DFT results

Calculations on monoclinic PdPtCu₂O₄ (P2/m) with LDA yield a V/N of 10.6 Å3/atom. Measurements on unstrained C8H8OS2 (P-1) find a volume of 10.56 Å³/atom (123 K, diffraction). Calculations on triclinic C₈H₈OS₂ (P-1) (+1.5% (001) biaxial strain) with HSE06+D3(BJ) yield a V/N of 10.6 Å3/atom. With r²SCAN, we obtain for Ba5Hf4Te13 (I4/mmm) a V/N of 36.5 Å3/atom. With SOGGA, we obtain for PdPt2AgO6 (Cmmm) (+2.4% biaxial strain in the (001) plane) a V/N of 11.7 Å3/atom. Calculations on orthorhombic AgCu₄AuSn₂ (Pmm2) with r²SCAN yield a V/N of 15.7 Å3/atom. Calculations on trigonal HfSnSe₄ (P-3m1) with PET-OMAD-S+D3(BJ) (machine-learned potential) yield a V/N of 23.4 Å3/atom. With MACE-MPA-0 (machine-learned potential), we obtain for orthorhombic ZrNbSiGe (Pmmm) a V/N of 17.5 Å3/atom. With MS-B86bl, we obtain for tetragonal Pb₃BeS₄ (P4/mmm) a V/N of 25.4 Å3/atom.